Calculated properties

formula & symmetry & theory & V/N [Å3/atom] & lab value \\
\hline
cesium yttrium tin telluride (CsYSnTe3) & No. 11 & r2SCAN+rVV10 & 40 & - \\
aluminum nitride (AlN) & No. 136 & r2SCAN meta-GGA & 11 & AlN (P63mc): volume = 10.43 Å³/atom (diffraction) \\
C4H9NO2S & No. 2 & r2SCAN+rVV10 & 8 & volume = 8.78 Å³/atom (135 K, diffraction) \\
Rb3NiH5 & P4/mbm & r2SCAN meta-GGA & 19 & - \\
Eu2B5O9(OH)·H2O & No. 1 & r2SCAN meta-GGA & 10 & - \\
ScHfGe & P4/nmm & r2SCAN meta-GGA & 20 & - \\
intermetallic Sc4CoRh2Pd & No. 166 & r2SCAN meta-GGA & 17 & - \\
Pr2Y2BBr5 & C2/m & r2SCAN+rVV10 & 29 & - \\
Zr2S2IBr & No. 25 & r2SCAN+rVV10 & 26 & - \\
La6SbAs3Te2 & C2/m & r2SCAN+rVV10 & 32 & - \\
intermetallic LaY3Ga4 & No. 123 & r2SCAN meta-GGA & 24 & - \\
Th2CdN2Se2 & No. 137 & r2SCAN meta-GGA & 22 & - \\
MgSeO3 & No. 62 & r2SCAN meta-GGA & 14 & - \\
Nb5C2 & C2/c & r2SCAN meta-GGA & 15 & - \\
CdRuTeO6 & P-31c & r2SCAN meta-GGA & 12 & - \\
AlBeNa3Si2O8 & No. 18 & r2SCAN meta-GGA & 12 & - \\
calcium niobium nitride (CaNbN2) & No. 166 & r2SCAN meta-GGA & 12 & - \\
intermetallic NbNiSn & No. 194 & r2SCAN meta-GGA & 16 & - \\
Ca2Ir2InGa3 & Cm & r2SCAN meta-GGA & 20 & - \\
cesium rubidium silver phosphide (CsRbAgP) & No. 40 & r2SCAN+rVV10 & 32 & - \\
intermetallic Sr2Pt2Al & No. 71 & r2SCAN meta-GGA & 24 & - \\
intermetallic NbFeRhZn & No. 216 & r2SCAN meta-GGA & 14 & - \\
Ba3Fe2ScO8 & P2/c & r2SCAN+U & 16 & - \\
Fe3P6O20 & No. 20 & r2SCAN+U & 14 & - \\
Cs3TlSb2 & Ibam & r2SCAN+rVV10 & 47 & - \\
C18H21O6P & P1 & r2SCAN+rVV10 & 9 & volume = 9.64 Å³/atom (100 K, diffraction) \\
BaAs & Immm & r2SCAN+rVV10 & 38 & - \\
PtSbS4 & No. 12 & r2SCAN+rVV10 & 21 & - \\
Ca2Rh3O8 & C2/m & r2SCAN meta-GGA & 13 & - \\
rubidium potassium chromium iodide (Rb3K3CrI8) & No. 12 & r2SCAN+U+rVV10 & 47 & - \\
intermetallic Ir3Zn & No. 44 & r2SCAN meta-GGA & 14 & - \\
Cs2Cu2Si8O19 & P21/m & r2SCAN meta-GGA & 16 & - \\